{"compound": "HfGaSb", "space_group": "P4/nmm", "method": "r²SCAN", "a [Å]": 3.847, "c-axis lattice parameter [Å]": 8.593, "mass density [g cm⁻³]": 9.662, "average nearest-neighbour interatomic distance [Å]": 2.836, "average distance between Hf and its 9 nearest neighbours [Å]": 2.945}
{"compound": "In4GaP2Sb3", "space_group": "R3m", "method": "r²SCAN", "a [Å]": 4.391, "c-axis lattice parameter [Å]": 53.94, "mass density [g cm⁻³]": 5.290, "average nearest-neighbour interatomic distance [Å]": 2.624}
{"compound": "K4SeSO6", "space_group": "P3m1", "system": "(0001) biaxial strain, ε = -3%", "method": "r²SCAN", "a [Å]": 5.866, "c-axis lattice parameter [Å]": 7.206, "mass density [g cm⁻³]": 2.811, "average nearest-neighbour interatomic distance [Å]": 2.007, "distance from oxygen to the closest atom in its first coordination shell [Å]": 1.528, "maximum first-shell O–neighbour separation r_max [Å]": 1.686}
{"compound": "CrIr5", "space_group": "Cmmm", "method": "r²SCAN", "a [Å]": 3.816, "unit cell dimension b [Å]": 11.46, "c-axis lattice parameter [Å]": 3.821, "mass density [g cm⁻³]": 20.13, "average nearest-neighbour interatomic distance [Å]": 2.679}
{"compound": "Ba3GaO", "space_group": "Pm-3m", "method": "r²SCAN", "a [Å]": 5.427, "mass density [g cm⁻³]": 5.170, "average nearest-neighbour interatomic distance [Å]": 2.938, "average distance between Ba and its 2 nearest neighbours [Å]": 2.714}
{"compound": "Zr5In", "space_group": "P-62m", "method": "PBEsol", "a [Å]": 5.456, "c-axis lattice parameter [Å]": 5.147, "mass density [g cm⁻³]": 7.146, "average nearest-neighbour interatomic distance [Å]": 3.106}
{"compound": "Ag2HgSnSTe3", "space_group": "Cm", "system": "at 2 GPa", "method": "PBEsol", "a [Å]": 8.646, "unit cell dimension b [Å]": 8.815, "c-axis lattice parameter [Å]": 7.440, "mass density [g cm⁻³]": 6.805, "average nearest-neighbour interatomic distance [Å]": 2.561, "distance from sulfur to the closest atom in its first coordination shell [Å]": 2.428}
{"compound": "Nb6VAl", "space_group": "Cmmm", "method": "r²SCAN", "a [Å]": 6.627, "unit cell dimension b [Å]": 9.143, "c-axis lattice parameter [Å]": 4.532, "mass density [g cm⁻³]": 7.685, "average nearest-neighbour interatomic distance [Å]": 2.780}
{"compound": "TiWPtAl3", "space_group": "Amm2", "method": "r²SCAN", "a [Å]": 4.195, "unit cell dimension b [Å]": 3.639, "c-axis lattice parameter [Å]": 11.82, "mass density [g cm⁻³]": 9.343, "average nearest-neighbour interatomic distance [Å]": 2.630, "distance from tungsten to the closest atom in its first coordination shell [Å]": 2.619}
{"compound": "RuIn3", "space_group": "P42/mnm", "method": "r²SCAN", "a [Å]": 7.021, "c-axis lattice parameter [Å]": 7.299, "mass density [g cm⁻³]": 8.224, "average nearest-neighbour interatomic distance [Å]": 2.669, "distance from indium to the closest atom in its first coordination shell [Å]": 2.652, "maximum first-shell In–neighbour separation r_max [Å]": 2.784, "experiment": "a = 7.003, c = 7.247 Å (diffraction)"}
{"compound": "Si4GeSn3", "space_group": "Cm", "system": "-1% uniaxial strain along [100]", "method": "r²SCAN", "a [Å]": 8.260, "unit cell dimension b [Å]": 8.284, "c-axis lattice parameter [Å]": 5.943, "mass density [g cm⁻³]": 4.419, "average nearest-neighbour interatomic distance [Å]": 2.481, "distance from tin to the closest atom in its first coordination shell [Å]": 2.569}
{"compound": "KO3At", "space_group": "R3c", "method": "HSE06", "a [Å]": 6.222, "c-axis lattice parameter [Å]": 15.25, "mass density [g cm⁻³]": 5.789, "average nearest-neighbour interatomic distance [Å]": 2.136, "average distance between K and its 12 nearest neighbours [Å]": 3.125}
{"compound": "MgCd4Te5", "space_group": "R3m", "method": "HSE06", "a [Å]": 4.629, "c-axis lattice parameter [Å]": 56.62, "mass density [g cm⁻³]": 5.272, "average nearest-neighbour interatomic distance [Å]": 2.828, "distance from tellurium to the closest atom in its first coordination shell [Å]": 2.800, "maximum first-shell Te–neighbour separation r_max [Å]": 2.845}
{"compound": "SnSi2", "space_group": "Imma", "system": "at p = 1 GPa", "method": "r²SCAN", "a [Å]": 4.035, "unit cell dimension b [Å]": 12.29, "c-axis lattice parameter [Å]": 5.798, "mass density [g cm⁻³]": 4.041, "average nearest-neighbour interatomic distance [Å]": 2.426, "distance from tin to the closest atom in its first coordination shell [Å]": 2.585}
{"compound": "CdSbBr", "space_group": "P21/m", "method": "rVV10", "a [Å]": 4.823, "unit cell dimension b [Å]": 4.269, "c-axis lattice parameter [Å]": 9.419, "mass density [g cm⁻³]": 5.490, "average nearest-neighbour interatomic distance [Å]": 2.798, "average distance between Sb and its 3 nearest neighbours [Å]": 2.876}
{"compound": "CuBiW2O8", "space_group": "P1", "system": "(001) biaxial strain, ε = -1%", "method": "PBEsol", "a [Å]": 4.959, "unit cell dimension b [Å]": 5.962, "c-axis lattice parameter [Å]": 6.216, "mass density [g cm⁻³]": 8.081, "average nearest-neighbour interatomic distance [Å]": 1.864, "distance from copper to the closest atom in its first coordination shell [Å]": 1.810, "experiment": "CuBiW2O8 (P1): a = 6.074, b = 6.083, c = 5.006 Å (crystal structure determination, on the paper's own axes)"}